When unstrained NaCl (Fm-3m) is measured, the volume is 22.42 Å³/atom (295 K, diffraction). PBE+D3 gives halite (common salt) (-3% uniaxial strain along [111]) a volume of 22.4 Å³/atom.

GGA-PBEsol predicts that zinc-blende GaAs (F-43m) (+3% shear strain between [110] and [001]) has a mean distance to the nearest neighbour of 2.436 Å, a shortest distance from As to its first shell of neighbours of 2.436 Å and a longest distance from As to its first shell of neighbours of 2.467 Å.

PET-OMat-S (machine-learned potential) predicts that ZrHf3N4 (No. 65) has a volume of 11.8 Å³/atom.

MEAM (force field) gives Fe4CoNi3 (No. 99) (+2.4% biaxial strain in the (100) plane) a volume of 11.8 Å³/atom.